DFT results

Hf3TaAl2C2 in P-3m1, P-3m1 order with 0% unlike pairs
functional: r²SCAN
cell volume per atom: 15.9 Å3/atom

Ge5SSe5Te4 in P3m1, no. 156
functional: r²SCAN+D3(BJ)
cell volume per atom: 24.5 Å3/atom

TiAuTl2 in P4/mmm
functional: r²SCAN
cell volume per atom: 20.5 Å3/atom

1T-niobium(IV) selenide in P-3m1, no. 164, uniaxially strained by -2.4% along [1-100]
functional: r²SCAN+D3(BJ)
cell volume per atom: 21.5 Å3/atom
experimental value: unstrained NbSe2 (P-6m2): volume 22.24 Å³/atom (diffraction)